Computed values

TiCr2 intermetallic (space group Fd-3m); r2SCAN; calculated band-gap energy: 0.0 eV
BeB2C2 (space group P-4m2); PBE; density ρ: 2.88 g/cm^3; cohesive energy per atom: 6.34 eV per atom
layered LiCoO2 (space group R-3m); PBE; density ρ: 4.95 g/cm^3; energy relative to competing phases: -29 meV per atom; cohesive energy per atom: 4.70 eV per atom [observed: density 5.1 g/cm³]
FeCo2H2 (iron cobalt hydride) (space group P6_3/mmc); PBE; cell volume per atom: 7 Å^3/atom
Li2CdGe (lithium cadmium germanide) (space group I4/mmm); r2SCAN; cell volume per atom: 17 Å^3/atom
K4PtTeSe4 (space group Pmmm); HSE06; calculated band-gap energy: 1.4 eV
Ca4SbPO (space group I4mm); diffusion Monte Carlo on cohesion (with LDA's fixed nodes); DMC cohesive energy: 4.12 eV per atom
Ca2LuRuO6 (space group P1); r2SCAN; cell volume per atom: 12 Å^3/atom
LiCaSb (lithium calcium antimonide) (space group P6_3/mmc); r2SCAN; density ρ: 3.77 g/cm^3; energy relative to competing phases: 28 meV per atom; cohesive energy per atom: 3.15 eV per atom
HfTaCo4 intermetallic (space group P4/mmm); r2SCAN; magnetic moment per atom: 0.0 Bohr magnetons per atom
Lu4O4SeS (space group P2/c); PBE; calculated band-gap energy: 2.5 eV
K3TaTe4 (space group P-421c); PBE; enthalpy of formation: -0.8 eV per atom
CaFeVO5 (calcium iron vanadium oxide) (space group P2_12_12_1); r2SCAN; cell volume per atom: 12 Å^3/atom
Eu3Ge4 (europium germanide) (space group Immm); PBE; enthalpy of formation: -0.7 eV per atom
KNbF6 (potassium niobium fluoride) (space group Fm-3m); PBE; cell volume per atom: 25 Å^3/atom [observed: KNbF6 (P-4c2): volume 16.85 Å³/atom (diffraction)]
CsCoPdF5 (cesium cobalt palladium fluoride) (space group Imma); r2SCAN+rVV10; calculated Eg (direct): 0.70 eV
Fr2RbCoF6 (francium rubidium cobalt fluoride) (space group Fm-3m); r2SCAN+U (remark: the magnetic order is undecided); magnetic moment per atom: 0.4 Bohr magnetons per atom
Co2F7 (cobalt fluoride) (space group C222_1); r2SCAN+U; largest atomic magnetic moment: 3.23 Bohr magnetons; magnetization: 0.00 T; energy of the lowest non-ferromagnetic order relative to the ferromagnetic state: -102 meV per magnetic atom
YbBiO4 (space group I41/a); HSE06; enthalpy of formation: -1.9 eV per atom
LiAuS (space group Fddd); r2SCAN+rVV10; cell volume per atom: 19 Å^3/atom [observed: volume 18.69 Å³/atom (153 K, diffraction)]
alpha-MnO2; r2SCAN+U; stabilisation of the most favourable collinear or non-collinear magnetic structure with respect to FM: 21 meV per magnetic atom
BaMnSbF (space group P4/nmm); PBE; density ρ: 5.65 g/cm^3; energy relative to competing phases: 1 meV per atom; cohesive energy per atom: 4.15 eV per atom
ordered CsI0.75Cl0.25 (space group P4/mmm); r2SCAN; enthalpy of formation: -1.9 eV per atom
ordered Na0.5Li0.5Cl (space group Fd-3m); PBE; density ρ: 2.09 g/cm^3; energy relative to competing phases: 29 meV per atom; cohesive energy per atom: 3.22 eV per atom
Ca2HgPb intermetallic (space group Fm-3m); r2SCAN; magnetic moment per atom: 0.0 Bohr magnetons per atom
La2CoPtO6 (lanthanum cobalt platinum oxide) (space group P2_1/c); PBEsol+DMFT at 600 K; spectral weight on magnetic ions normalised to the total at the poorer edge of the DMFT energy gap, assigned 0 if there is no gap or a broad band sets it: 16 %; mean persistent Co moment (DMFT): 2.8 Bohr magnetons
spinel Na2MoO4; r2SCAN; calculated band-gap energy: 4.9 eV [observed: optical gap 4.57 eV (absorption edge from [F(R)hv]^2 plot, UV-Vis diffuse reflectance)]
Cs3Mo2Br9 (space group R3m); r2SCAN+rVV10; largest atomic magnetic moment: 1.91 Bohr magnetons; magnetization: 0.00 T
antiperovskite Cr3AsN; r2SCAN; cell volume per atom: 12 Å^3/atom [observed: volume 11.59 Å³/atom (diffraction)]
AlF3 (aluminum fluoride) (space group P6/mmm); r2SCAN; cell volume per atom: 13 Å^3/atom [observed: AlF3 (R-3c): volume 10.90 Å³/atom (diffraction)]
germanane (GeH) (space group P-3m1); r2SCAN+rVV10; magnetic moment per atom: 0.0 Bohr magnetons per atom
Tm2Te3 (space group Fddd); r2SCAN+rVV10; bulk modulus: 38 GPa